Simulation summary

* Mn2PtNiN in P4/mmm, at 10 GPa: hybrid DFT (HSE06) stiffness matrix element C13 128.3 GPa, stiffness matrix element C33 425.0 GPa, stiffness matrix element C44 96.13 GPa, max. atomic spin moment ms 3.645 Bohr magnetons, VRH Poisson's ratio 0.281, vL (polycrystal) 5.881 km/s
* Li2AlBSe4 in I-4: DFT-PBEsol lowest optical-branch frequency at the BZ center (negative for an imaginary mode) 75.78 cm-1
* C13H12N2O2 in No. 2: rVV10 theoretical minimum direct energy gap 2.201 eV
* SrCo2Ga2 in No. 70: HSEsol (remark: doubtful: the gap is so narrow that the bands may be inverted) direction-averaged hole mass mh (harmonic mean) 0.195 m0
* AgMnS2 in No. 160: SevenNet-l3i5 (machine-learned potential) heat of formation -0.35 eV/atom
* ScNiZnAl in No. 216: DFT-PBEsol lowest optical-branch frequency at the BZ center (negative for an imaginary mode) 115.8 cm-1
* MnRu2PtNi4 in No. 123: MACE-MPA-0 (machine-learned potential) bulk modulus K 222 GPa
* Mg4ZnSSe4 in No. 1, -3% [001] uniaxial strain, lateral dimensions fixed: DFT (r2SCAN) direction-averaged hole mass mh (harmonic mean) 0.578 m0, total energy per atom referenced to zero strain 6.379 meV/atom, longitudinal stress in uniaxial tension (+) or compression (−) -2.728 GPa
* Cr4Ge2CN in No. 164, treated as non-magnetic: DFT (r2SCAN) lattice parameter along the a axis 2.933 Å, c lattice constant 11.84 Å, density ρ 7.139 g/cm^3, average nearest-neighbour interatomic distance 2.119 Å
* Hf6AlGa2N3 in No. 12: DFT (r2SCAN) cell volume per atom 15.5 A^3/atom
* Sr3Sc2O6 in No. 139, shear strain of +2.25% between the [100] and [001] directions: DFT-PBEsol average electron effective mass 1.31 m0
* Li2BaSiSTeSe2 in Cm: MACE-MPA-0 (machine-learned potential) heat of formation -1.17 eV/atom
* Mg4ZnHgAs4 in P3m1, -3% uniaxial strain along [0001]: hybrid DFT (HSE06) E_onset (α = 10 μm⁻¹) 1.980 eV, R at 589 nm 38.43 %, refractive index at a wavelength of 589 nm 4.151, Im(ñ) at 589 nm 0.661, refractive index at a wavelength of 193 nm 1.347, Im(ñ) at 193 nm 2.631
* Ag2Cu7Sn3 in No. 156: DFT-PBEsol electronic density of states near the Fermi level (within about 0.4 eV) 0.232 states/eV per atom
* BaIn6Sn2 in No. 123: DFT-PBEsol heat of formation -0.18 eV/atom
* Fe2CoMn3 in No. 10: BLYP electronic density of states near the Fermi level (within about 0.4 eV) 1.291 states/eV per atom, max. atomic spin moment ms 1.211 Bohr magnetons
* MgAg2SiS2Se2 in C2: MS0 theoretical Eg 1.67 eV
* La2AlTe in No. 166: DFT-PBEsol cell volume per atom 32.0 A^3/atom
* Hf2IrRhCo2Ga2 in No. 115: DFT (LDA) net spin moment 0.20 μ_B/atom
* Sn3O4 in P21/c, +0.75% uniaxial strain along [001]: AK13 direction-averaged hole mass mh (harmonic mean) 2.487 m0
* TaPd2Cu in No. 139: hybrid DFT (HSE06) electronic density of states near the Fermi level (within about 0.2 eV) 0.383 states/eV per atom, mean Fermi velocity ⟨vF⟩ 3.007 10⁵ m/s, polycrystalline shear modulus in the Voigt-Reuss-Hill approximation 76.33 GPa, modulus of elasticity (Hill average) 204.6 GPa, stiffness matrix element C11 255.6 GPa, stiffness matrix element C12 206.1 GPa
* Hf3Ti5C4S2O2 in No. 6: DFT-PBEsol mean distance between the Ti site and its first-shell neighbors 2.194 Å
* Gd4BiSbO4 in No. 123: DFT (r2SCAN) heat of formation -2.87 eV/atom
* Ca2ZnO3 in No. 164: GW (G0W0@r²SCAN) theoretical Eg 5.12 eV
* CeAg3Sb2 in No. 164: DFT-PBEsol heat of formation -0.33 eV/atom
* NaAl2S3I in No. 8: hybrid DFT (HSE06) (remark: doubtful) direction-averaged hole mass mh (harmonic mean) 0.725 m0
* Na4Si3Ge in Pmm2, -1% biaxial strain in the (010) plane: DFT (r2SCAN) theoretical Eg 0.00 eV
* BiScO3 in R3c: r²SCAN+rVV10 (remark: doubtful) direction-averaged hole mass mh (harmonic mean) 1.911 m0
* lanthanum vanadite in No. 12: DFT (r2SCAN) cell volume per atom 12.0 A^3/atom [measured: LaVO3 (Pnma): volume 12.08 Å³/atom (diffraction)]
* SrSb4O6Br2 in No. 139, (001) plane strained biaxially by +1.5%, remaining dimensions unchanged: vdW-DF3-opt1 total energy per atom referenced to zero strain 4.753 meV/atom, average in-plane normal stress (+ tensile, − compressive) 3.018 GPa
* Ga2Al3BAs6 in Cm: hybrid DFT (HSE06) theoretical Eg 1.32 eV
* CoAg2Sn4 in C2/m, on the lattice of PdAg2Sn4: optB88-vdW theoretical Eg 0.00 eV